Simulation summary

1. MnTe in P63/mmc: optB88-vdW (remark: doubtful: it relaxed to a cell whose proportions differ from the given one's by over 8%; without LO-TO splitting) highest phonon wavenumber at q = 0 (without LO–TO splitting) 163 cm^-1; vs experiment: MnTe (F-43m): highest zone-centre phonon = 190 cm⁻¹ (film, 17 K, Raman scattering)
2. NbW3 in P2/m: PBE (remark: without LO-TO splitting) highest phonon wavenumber at q = 0 (without LO–TO splitting) 241 cm^-1
3. BaSr2O3 in P-3m1: PBEsol (remark: without LO-TO splitting) highest phonon wavenumber at q = 0 (without LO–TO splitting) 424 cm^-1
4. TiSiO4 in Cmmm: r2SCAN (remark: without LO-TO splitting) highest phonon wavenumber at q = 0 (without LO–TO splitting) 876 cm^-1
5. Cd2Zn3S3Se2 in R3m: PBEsol (remark: without LO-TO splitting) highest phonon wavenumber at q = 0 (without LO–TO splitting) 332 cm^-1
6. Si in Ia-3: PBEsol (remark: without LO-TO splitting) highest phonon wavenumber at q = 0 (without LO–TO splitting) 458 cm^-1; vs experiment: Si (diamond, Fd-3m): highest zone-centre phonon = 521 cm⁻¹ (Raman scattering)
7. chalcopyrite CdSiAs2: r2SCAN (remark: without LO-TO splitting) highest phonon wavenumber at q = 0 (without LO–TO splitting) 386 cm^-1
8. rock-salt AgCl in Fm-3m, (111) biaxial strain, ε = +0.8%: PBE (remark: without LO-TO splitting) highest phonon wavenumber at q = 0 (without LO–TO splitting) 93 cm^-1; vs experiment: unstrained AgCl (Fm-3m): highest zone-centre phonon = 119 cm⁻¹ (25 K, far-infrared reflection)
9. LaCN in C2/m: PBEsol (remark: doubtful: the cell isn't fully relaxed; without LO-TO splitting) highest phonon wavenumber at q = 0 (without LO–TO splitting) 1736 cm^-1
10. SiGe in Pmna: GFN1-xTB (tight binding) (remark: without LO-TO splitting) highest phonon wavenumber at q = 0 (without LO–TO splitting) 438 cm^-1; vs experiment: Si0.5Ge0.5 (diamond-type random alloy, Fd-3m): highest zone-centre phonon = 490 cm⁻¹ (film, 300 K, Raman scattering)
11. 2H delafossite AgInO2: PET-OMAD-S+D3(BJ) (machine-learned potential) (remark: without LO-TO splitting) highest phonon wavenumber at q = 0 (without LO–TO splitting) 658 cm^-1; vs experiment: AgInO2 (3-layer polytype, R-3m): highest zone-centre phonon = 614 cm⁻¹ (powder, Raman)
12. SiO2 in Imma, (100) biaxial strain, ε = -0.8%: PBE (remark: without LO-TO splitting) highest phonon wavenumber at q = 0 (without LO–TO splitting) 1232 cm^-1; vs experiment: unstrained SiO2 (P42/mnm): highest zone-centre phonon = 966.2 cm⁻¹ (Raman)
13. ferroelectric LiTaO3 in R3c: PBEsol (remark: without LO-TO splitting) highest phonon wavenumber at q = 0 (without LO–TO splitting) 907 cm^-1
14. ordered Sr0.5Ca0.5H2 in Pmn21: SevenNet-l3i5 (machine-learned potential) (remark: without LO-TO splitting) highest phonon wavenumber at q = 0 (without LO–TO splitting) 1121 cm^-1
15. ordered Sc0.5Ga0.5N in P3m1, at the lattice parameters of InGaN2: r2SCAN (remark: without LO-TO splitting) highest phonon wavenumber at q = 0 (without LO–TO splitting) 607 cm^-1
16. GeO2 in I41/amd, on the lattice of TiO2: PBEsol (remark: without LO-TO splitting) highest phonon wavenumber at q = 0 (without LO–TO splitting) 738 cm^-1; vs experiment: unstrained GeO2 (rutile, P42/mnm): highest zone-centre phonon = 870 cm⁻¹ (single crystal, B2g, Raman)